{"compound": "HgAsP", "space_group": "R3m, #160", "system": "(01-15) slab", "method": "r2SCAN+rVV10", "remark": "may be polar", "surface energy γ [J m⁻²]": 0.52}
{"compound": "NaSr4YAlCm(BO3)6", "space_group": "P1, #1", "method": "r2SCAN meta-GGA", "bulk modulus [GPa]": 90}
{"compound": "GdI2", "space_group": "P-3m1", "method": "r2SCAN+rVV10", "V/N [Å^3/atom]": 37.0}
{"compound": "Al4CO4 (aluminium tetraoxycarbide)", "space_group": "P21, #4", "method": "r2SCANh", "calculated Eg^dir [eV]": 3.68, "density ρ [g/cm3]": 2.88}
{"compound": "IrCu2Zn", "space_group": "P4/nmm, #129", "system": "(104) slab", "method": "r2SCAN meta-GGA", "surface energy γ [J m⁻²]": 1.61}
{"compound": "MgRhSn2", "space_group": "Cmcm", "system": "(111) surface", "method": "r2SCAN meta-GGA", "adsorption energy of CO calculated with the r²SCAN functional [eV]": -1.08}
{"compound": "Cu3PSe4 (copper selenophosphate)", "space_group": "Pmn21, #31", "method": "DD-r2SCANH with spin-orbit coupling", "offset of the lowest direct gap above the band gap computed with DD-r²SCANH [eV]": 0.00}
{"compound": "MnGeN2 (manganese germanium nitride)", "space_group": "Pna21, #33", "method": "HSE06 hybrid DFT", "calculated Eg^dir [eV]": 3.23, "calculated energy gap including spin-orbit interaction [eV]": 2.81, "density ρ [g/cm3]": 5.41, "energy above the lowest-energy combination of other phases [meV/atom]": -150, "measured": "band gap 2.5 eV (powder, diffuse reflectance), density 5.388 g/cm³ (MgGeN2 type, orthorhombic, calculated from unit cell)"}
{"compound": "Sc2ZrO5", "space_group": "Cmcm, #63", "method": "HSE06 hybrid DFT", "calculated Eg [eV]": 6.25}
{"compound": "Ca2As2O7 (dicalcium diarsenate)", "space_group": "P-1, #2", "method": "r2SCAN meta-GGA", "density ρ [g/cm3]": 3.97, "energy above the lowest-energy combination of other phases [meV/atom]": -11, "E_coh [eV per atom]": 4.99}
{"compound": "Ni37Os2O40", "space_group": "P-1, #2", "method": "r2SCAN+U", "magnetic moment [μ_B/atom]": 0.03}
{"compound": "ordered PbSnSe1.8S0.2", "space_group": "Pmc21, #26", "method": "vdW-DF3-opt2", "energy per unit area required to peel a layer from the bulk [meV/Å^2]": 32.1}
{"compound": "3R-tantalum(IV) sulfide", "system": "(0001) slab", "method": "vdW-DF3-opt2", "surface energy γ [J m⁻²]": 0.21}
{"compound": "SiO2 (silicon dioxide)", "space_group": "Ia-3d, #230", "method": "r2SCAN meta-GGA", "V/N [Å^3/atom]": 17.2, "measured": "SiO2 (P3221): volume 12.54 Å³/atom (diffraction)"}
{"compound": "Nb5N8", "space_group": "Cmm2, #35", "method": "r2SCAN meta-GGA", "formation enthalpy [eV per atom]": -0.95}
{"compound": "Ti2TaC2N", "space_group": "P63/mmc, #194", "system": "(10-10) slab", "method": "r2SCAN meta-GGA", "surface energy γ [J m⁻²]": 2.92}
{"compound": "La2Al9", "space_group": "Cmcm, #63", "method": "r2SCAN meta-GGA", "density ρ [g/cm3]": 3.78, "energy above the lowest-energy combination of other phases [meV/atom]": 25, "E_coh [eV per atom]": 3.98, "electronic DOS g(EF) [per eV per atom]": 0.53}
{"compound": "Li2Ba3B12Se3", "space_group": "P-4m2", "method": "r2SCAN meta-GGA", "V/N [Å^3/atom]": 15.1}
{"compound": "Sc3Ti2Ge3", "space_group": "Pnma, #62", "system": "(011) slab", "method": "r2SCAN meta-GGA", "surface energy γ [J m⁻²]": 1.26}
{"compound": "La4FeIr5", "space_group": "C2, #5", "method": "r2SCAN meta-GGA", "V/N [Å^3/atom]": 21.8}
{"compound": "HfGe4O10", "space_group": "Pbcn, #60", "method": "r2SCAN meta-GGA", "V/N [Å^3/atom]": 9.6}
{"compound": "RbScHf2Se6", "space_group": "P-31m", "method": "r2SCAN+rVV10", "bulk modulus [GPa]": 26}
{"compound": "Fr2Pd3Se4", "space_group": "Fmmm", "method": "r2SCAN meta-GGA", "magnetic moment [μ_B/atom]": 0.00}
{"compound": "BeAl2SnN4", "space_group": "Pmc21, #26", "method": "r2SCAN meta-GGA", "bulk modulus [GPa]": 188}
{"compound": "RbNa2Al4Ti6N13", "space_group": "P3m1", "method": "r2SCAN+rVV10", "density ρ [g/cm3]": 4.15, "energy above the lowest-energy combination of other phases [meV/atom]": 36, "E_coh [eV per atom]": 5.76, "electronic DOS g(EF) [per eV per atom]": 0.08}
{"compound": "Li2CaS2", "space_group": "P-3m1, #164", "method": "HSE06 hybrid DFT", "calculated Eg^dir [eV]": 5.21}
{"compound": "Mg3GeTe", "space_group": "R-3m", "method": "r2SCAN+rVV10", "bulk modulus [GPa]": 31}
{"compound": "Sr3InN3", "space_group": "P63/m, #176", "method": "r2SCANh", "calculated Eg [eV]": 1.18}
{"compound": "chalcopyrite ZGP", "space_group": "I-42d, #122", "system": "gap: own, wavelength: 589, thickness: 500", "method": "r2SCAN with independent particles and r2SCAN's gap, where absorption reaches 1 per μm", "remark": "by direct transitions alone, 0.54 eV above the indirect gap", "absorption onset (α = 1 μm⁻¹) [eV]": 1.97}
{"compound": "K2NiC2", "space_group": "P-3m1, #164", "method": "r2SCAN+rVV10", "shear modulus [GPa]": 18, "E [GPa]": 48}
{"compound": "RbScTe2", "space_group": "R-3m, #166", "method": "HSE06 hybrid DFT", "calculated Eg [eV]": 1.59}
{"compound": "Co3NiSi4", "space_group": "R3, #146", "system": "dilute solid solution of antimony", "method": "r2SCAN meta-GGA", "E_sol(Sb) [eV]": 2.78, "solution energy of Sb referenced to its chemical potential at saturation [eV]": 2.78, "volume change per Sb solute atom [Å³]": 10.2, "heat of solution at saturation minus that from the element [eV]": 0.00}